formula, space group, case, functional, result, experimental value
BaU2S4, No. 122, -, PBE, magnetic moment 0.9 μB/atom, -
LaRh4B4, No. 86, -, PBE, volume 13 Å³/atom, -
ZrSn2O6, No. 136, -, r2SCAN+rVV10, bulk modulus 214 GPa, -
KVO3 (potassium metavanadate), No. 12, NSP calculation, r2SCAN, volume 16 Å³/atom, KVO3 (Pbcm): volume = 15.87 Å³/atom (diffraction)
Ba2CrOsO6, P63mc, -, r2SCAN+U, density 7.53 g/cm³; energy above competing phases -39 meV/atom, -
Mg3CdTe4, No. 115, -, r2SCAN+rVV10, formation energy -0.9 eV/atom, -
LiMnF4, No. 14, -, HSE06, computed least direct gap 4.45 eV, -
Co2TiO4 (cobalt orthotitanate), No. 227, -, r2SCAN+U+rVV10, density 5.10 g/cm³, Co2TiO4 (phase not stated): density = 5.1 g/cm³ (cubic crystals)
TiTa2O6, P42/mnm, -, r2SCAN, volume 12 Å³/atom, -
Na2HgS2, No. 139, -, r2SCAN+rVV10, volume 25 Å³/atom, -
Li2Mn2(SO4)3, No. 42, element: Li, "the removal of an element (r2SCAN, with a rival that only a learned potential relaxed), in part estimated by learned potentials", energy above rivals with all the Li removed 50 meV per atom; energy above rivals once emptied of Li 50 meV per atom, -
LiH5TeO6, No. 1, -, r2SCAN, density 3.64 g/cm³; energy above competing phases 15 meV/atom; cohesive energy 3.70 eV/atom, -